DFT results

Within LDA, GaNaRb₂I₄ (space group P2/m) is found to have an average volume per atom of 38 Å^3/atom.
AlRhF₆ (space group R-3) was studied in HSE06, where its B_0 equals 45 GPa.
Within DD-r2SCANH, Rb₂SICl₃Br₂ (space group Fmm2) is found to have a calculated lowest direct band-gap energy E_dir of 3.133 eV.
Within PET-OMAD-S (machine-learned potential), HfTi₂C (space group P6₃/mmc) is found to have a VRH shear modulus G of 58.55 GPa, a polycrystalline Young's modulus (Hill) of 151.2 GPa, a second-order elastic constant C11 of 250.2 GPa, a second-order elastic constant C12 of 83.97 GPa, a second-order elastic constant C13 of 64.11 GPa and a second-order elastic constant C33 of 181.8 GPa.
Within PBEsol, Ba₃BrCl₅ (space group Amm2) is found to have an average volume per atom of 29 Å^3/atom.
Sr2ZnSe2F2 (space group P-4m2) was studied in LDA, where its formation energy equals -2.7 eV/atom.
GeSi₉C₂ (space group Pmm2) (+2.4% strain along [100], no Poisson relaxation) was studied in r²SCAN, where its nearest-neighbor distance averaged over all atoms equals 2.203 Å, its minimum first-shell coordination distance d_min of C equals 2.019 Å and its maximum first-shell bond length around carbon equals 2.096 Å.
Within PBEsol, Zn₂Cd₂MgS₅ (space group Imm2) ((001)-plane biaxial strain: +1%) is found to have an average volume per atom of 22 Å^3/atom.
BaB₂SiTe₆ (space group P1) was studied in HLE17 (remark: doubtful), where its directional harmonic mean hole mass ⟨1/m_h*⟩⁻¹ equals 0.608 m0.
ZrCaO₃ (space group R3c) was studied in HSE06+BSE, where its ground-state direct-exciton binding energy equals 0.761 eV, its first bright exciton energy E_X equals 5.554 eV and its n at 589 nm including e–h interaction equals 2.135. Experimentally, ZrCaO3 (orthorhombic perovskite, Pnma) has a refractive index of 2.06 (at 589 nm, greatest principal value).
Within r²SCAN, B4AlSb3As2 (space group Imm2) (+2.25% uniaxial strain along [001]) is found to have an average volume per atom of 18 Å^3/atom.
Within EAM (force field), Al₃PtTa₂ (space group R-3m) (remark: doubtful: it relaxed to a cell whose proportions differ from the given one's by over 8%) is found to have an average volume per atom of 17 Å^3/atom.
Within SCAN0, Al₂InSc₃N₆ (space group P-3m1) is found to have a calculated band gap E_g of 3.3 eV.
Within r²SCAN, MgLaLuSiO6 (space group R3) is found to have a highest zone-center phonon frequency of the computed cell of 763.6 cm^-1 and a mixing enthalpy with respect to R-3 MgLa₂SiO₆ and R-3 MgLu₂SiO₆ of 25.91 meV/atom.
Within HSE06, In₂Ba₂O₅ (space group I-42m) is found to have a calculated lowest direct band-gap energy E_dir of 3.317 eV. Experiment gives In2Ba2O5 (Ima2) an optical gap of 2.94 eV (at an unstated temperature, by diffuse reflectance spectroscopy, on a polycrystal).
CuLaS₂ (space group P3m1) ([0001]–[1-100] shear strain: +1.5%) was studied in r²SCAN, where its elastic strain energy equals 0.347 meV/atom and its shear stress equals 0.331 GPa.
Within HSE06, AlHfTi₆ (space group P-6m2) ((0001)-plane biaxial strain: +0.5%) is found to have an electronic density of states near the Fermi level (within about 0.2 eV) of 0.575 states/eV per atom, an elastic strain energy of 0.704 meV/atom and a ⟨σ_∥⟩ (tension positive) of 1.222 GPa.
V₂MgO₆ (space group C2/m) (at p = 4 GPa) was studied in LDA, where its calculated band gap E_g equals 2.5 eV.
Ca₅B₃O₉F (space group Cm) (uniaxial strain ε = -1.5% along [010]) was studied in r²SCAN (remark: without LO-TO splitting), where its ω_max(Γ) equals 1349 cm^-1.
MoWSi₂C₄ (space group P3m1) (uniaxial strain ε = +1% along [0001]) was studied in HISS, where its calculated band gap E_g equals 0.0 eV.
Co2NiAl (space group P4/mmm) (-3% uniaxial strain along [110], other dimensions held) was studied in r²SCAN, where its nearest-neighbor distance averaged over all atoms equals 2.352 Å, its minimum first-shell coordination distance d_min of Al equals 2.352 Å and its maximum first-shell bond length around aluminum equals 2.553 Å.
CuNb₂CS₂ (space group P3m1) (at p = 5 GPa) was studied in r²SCAN, where its lowest zone-center optical phonon frequency (negative if imaginary) equals 98.25 cm^-1.
Within r²SCAN, Rb₂TeBr₃Cl₃ (space group Cm) (remark: without LO-TO splitting) is found to have an ω_max(Γ) of 260 cm^-1.
Al₃NiTa₂ (space group P6₃/mmc) was studied in EAM (force field) (remark: doubtful: it relaxed to a cell whose proportions differ from the given one's by over 8%; without LO-TO splitting), where its ω_max(Γ) equals 448 cm^-1.